Simulation summary

1. TaWS₂Se₂ in P3m1, Sb(Ta), site fraction 1/4: PBE+D3(BJ) unit cell dimension a 3.324 Å, c-axis lattice parameter 12.44 Å, mean dopant–neighbour distance over the 6 closest atoms 2.674 Å, ΔV_atom/V_atom 2.633 %
2. AuInGe2N4 in I-4, Zn substituting for In, 1 in 4: r2SCAN (remark: doubtful) density of states within about 0.4 eV of the Fermi energy 0.144 states/eV per atom
3. LaTaO₄ in P2/c: BLYP average volume per atom 15 Å³/atom; vs measured: LaTaO4 (Cmc21): volume 13.70 Å³/atom (diffraction)
4. Hf3ZrO8 in P1, neutral Hf vacancy (site 1 of 3), 24-atom cell: LDA (remark: doubtful: the moment doesn't fit the electron count, so bands are partly filled on this k-mesh) net spin magnetisation per cell 2.808 μB, maximum local spin moment 0.445 μB